First-principles data

Calculations on ordered Cd0.6Zn0.4Se0.8Te0.2 in No. 8 (at 6 GPa) with HISS yield a theoretical band gap of 2.17 eV.

With DD-PBE0, we obtain for Al2BP3 in No. 156 a theoretical band gap of 1.66 eV.

Calculations on SrMgSn2Al in I-4m2 with HSE06 yield a theoretical band gap of 0.00 eV.

With B3PW91, we obtain for Ga2Te3 in P21/m a theoretical band gap of 0.94 eV. In experiments on Ga2Te3 (sphalerite, F-43m), the band gap is 1.35 eV (298 K).

With r2SCANh+SOC, we obtain for GaVO4 in F-43m a theoretical band gap of 4.85 eV.

Calculations on Hf2MnRh in No. 123 (+1.6% uniaxial strain along [110]) with MN15-L yield a theoretical band gap of 0.00 eV.

With CAM-B3LYP, we obtain for RbKF2 in R-3m a theoretical band gap of 10.93 eV.

Calculations on AgLiSe in No. 31 with M06 yield a theoretical band gap of 2.39 eV.

Calculations on Al2Mg5Ti in No. 21 with r2SCAN yield a theoretical band gap of 0.00 eV.

Calculations on H2CdO2 in Cm (+1% biaxial strain in the (001) plane) with revPBE0 yield a theoretical band gap of 4.28 eV. Measurements on H2CdO2 (P-3m1) find a band gap of 4.45 eV (nanostructure, 40 nm, optical absorption).

With r2SCAN, we obtain for Mg3ZnSi2O8 in Cm (+3% uniaxial strain along [001], other dimensions held) a theoretical band gap of 4.17 eV.

Calculations on Ga2PoS4 in No. 87 (+3.6% biaxial strain in the (001) plane, other dimensions held) with r2SCAN yield a theoretical band gap of 2.06 eV.

With DD-r2SCANH, we obtain for AlAuS2 in No. 15 (+0.75% biaxial strain in the (001) plane) a theoretical band gap of 1.82 eV.

Calculations on AgBa2CoN in No. 123 with PBEsol+DMFT yield a theoretical band gap of 0.00 eV.

With r2SCAN, we obtain for AgGa2Y3 in No. 123 a theoretical band gap of 0.00 eV.

With r2SCAN, we obtain for As2CaOs2 in No. 139 a theoretical band gap of 0.00 eV.

With r2SCAN+rVV10+SOC, we obtain for FMgO2Sb in No. 11 (-1% uniaxial strain along [001]) a theoretical band gap of 3.71 eV.

With mBJ, we obtain for O6Si2Sn in No. 46 a theoretical band gap of 5.47 eV.

Calculations on AgMg2AlTe4 in I-42m (at 1.5 GPa) with HSEsol yield a theoretical band gap of 2.76 eV.

Calculations on HfTa2CN2 in Immm with optB88-vdW yield a theoretical band gap of 0.00 eV.

With BEEF-vdW, we obtain for CsF6GeLi in No. 149 a theoretical band gap of 5.75 eV.

Calculations on Al5Ru in No. 10 with r2SCAN yield a theoretical band gap of 0.00 eV.

Calculations on Pb6SiO8 in F-43m with r2SCAN yield a theoretical band gap of 2.61 eV.

With AM05, we obtain for Al2ZnZr3 in No. 123 a theoretical band gap of 0.00 eV.